Simulation summary

According to DFT-HSE06, NbRe$_{3}$ (P4$_{2}$/mmc, tetragonal) has a mean atomic volume of 15.3 Å3/atom.
At the r2SCAN-L level, Al4PAs3 (P-4m2) shows a calculated band-gap energy of 1.64 eV.
At the DFT-PBEsol level, K$_{6}$OPo$_{2}$ (P-3m1, trigonal) shows a bulk modulus K of 16 GPa.
At the DFT-HSE06 level, NbMoPd (P4/nmm, tetragonal) shows a C33 of 323.6 GPa, a C44 of 72.47 GPa, a Poisson's ratio ν$_{H}$ in the Hill approximation of 0.345, a longitudinal wave speed c$_{L}$ in a polycrystal of 5.730 km s⁻¹, a S-wave velocity of the polycrystalline material of 2.790 km s⁻¹ and a Debye temperature from elastic wave velocities of 370.2 K.
According to DFT-r2SCAN, LiSc2NbO6 (R3) has a mean atomic volume of 11.5 Å3/atom.
At the vdW-DF-cx level, Rh$_{3}$Cu$_{6}$InSn$_{2}$ (C2/m, monoclinic) (remark: doubtful: it includes the strain energy of another functional's geometry) shows an E$_{form}$ of -0.18 eV per atom.
At the DFT-r2SCAN level, BiGaF$_{6}$ (R-3, rhombohedral) (+1% (11-20) biaxial strain, out-of-plane dimension fixed) (remark: doubtful: it relaxed to a cell whose proportions differ from the given one's by over 8%) shows an energy difference ΔE with respect to the unstrained lattice of 0.612 meV/atom and an average of the two in-plane principal stresses (tension taken as positive) of 0.685 GPa.
At the PET-OMAD-S (machine-learned potential) level, Hg$_{5}$ZnSe$_{2}$Te$_{4}$ (P3m1, trigonal) (with the lattice vectors of Cd$_{5}$ZnSe$_{2}$Te$_{4}$) (remark: without LO-TO splitting) shows a maximum zone-center phonon frequency (no LO-TO splitting) of 187 1/cm.
At the DFT-r2SCAN level, ordered CaAl$_{0.5}$Ga$_{0.5}$TaO$_{5}$ (C2, monoclinic) shows a lattice parameter a of 6.740 Å, a unit-cell edge length b of 8.999 Å, a lattice parameter c of 7.395 Å, a calculated density of 5.677 g/cm³, an average nearest-neighbor distance of 1.901 Å and a conventional unit cell angle β of 114.3 degrees.
At the SevenNet-0 (machine-learned potential) level, Zr2RuGe (P21/m) shows a mean atomic volume of 19.0 Å3/atom.
According to DD-PBE0, SrBeSbH (P3m1, trigonal) (-1.5% uniaxial strain parallel to [0001]) has a calculated band-gap energy of 2.01 eV.
At the PBEsol+D3(BJ) level, Cs2Sr2PAs (P4mm) shows an effective mass of electrons of 0.24 mₑ.
At the DFT-PBEsol level, CuRh$_{2}$ (I4/mmm, tetragonal) shows a bulk resistivity at room temperature of 12.7 micro-ohm cm.
According to r2SCAN+D3(BJ), SnHfS$_{4}$ (R3m, rhombohedral) has a directionally averaged hole effective mass (harmonic mean) of 0.619 mₑ.
According to DFT-r2SCAN, ordered Ba$_{0.5}$Sr$_{2.5}$SiO$_{5}$ (Fmm2, orthorhombic) has an E$_{form}$ of -3.18 eV per atom.
At the MACE-MPA-0 (machine-learned potential) level, PdP$_{2}$S$_{6}$ (Pmna, orthorhombic) shows an E$_{form}$ of -0.19 eV per atom.
According to vdW-DF3-opt2, Ba$_{2}$Sc$_{2}$P$_{2}$C (I4/mmm, tetragonal) (with the lattice vectors of Ba$_{2}$Sc$_{2}$P$_{2}$O) has a mean density of states in a window of roughly ±0.2 eV centred on E$_{F}$ of 0.292 states/eV per atom.
According to DFT-PBEsol, bixbyite In2O3 (Ia-3) (+1.5% biaxial strain in the (111) plane) has a mean atomic volume of 13.3 Å3/atom. Measurements on unstrained In2O3 (Ia-3) find a volume of 12.94 Å³/atom (diffraction).
At the DFT-PBEsol level, MgCdC2N4 (R-3m) (2 + 2 superlattice) shows an average κ$_{L}$ at 300 K of 5.504 W/(m·K), a phonon thermal conductivity perpendicular to the c-axis at 300 K of 6.156 W/(m·K), a c-axis phonon thermal conductivity κ$_{ph}$ at T = 300 K of 4.200 W/(m·K) and a mean κ$_{lat}$ of the monoisotopic crystal at T = 300 K of 5.552 W/(m·K).
At the PET-OMat-S (machine-learned potential) level, ordered Ta$_{0.25}$Nb$_{0.75}$Cr$_{2}$ (P-4m2, tetragonal) shows a S-wave velocity of the polycrystalline material of 2.713 km s⁻¹ and a Debye temperature from elastic wave velocities of 378.0 K.
According to SevenNet-l3i5 (machine-learned potential), Rb$_{2}$PtS$_{2}$ (Immm, orthorhombic) has an E$_{form}$ of -0.92 eV per atom.
At the DFT (LDA) level, SnSeS (P2/m, monoclinic) shows a mean atomic volume of 23.1 Å3/atom.
At the DFT-PBEsol level, V7Ir (I4/mmm) shows a bulk modulus K of 229 GPa.
According to SevenNet-l3i5 (machine-learned potential), ordered GeS$_{0.5}$Te$_{0.5}$ (Cm, monoclinic) (under biaxial strain of +1% in the (100) plane) (remark: doubtful: it relaxed to a cell whose proportions differ from the given one's by over 8%) has an energy difference ΔE with respect to the unstrained lattice of 0.993 meV/atom and an average of the two in-plane principal stresses (tension taken as positive) of 0.647 GPa.